| compound | space group | lab value | method | mean atomic volume [Å³ per atom] |
|---|---|---|---|---|
| rhombohedral KPF<sub>6</sub> | R-3 | KPF6 (Pa-3): volume = 14.32 Å³/atom (diffraction) | PBEsol | 13.6 |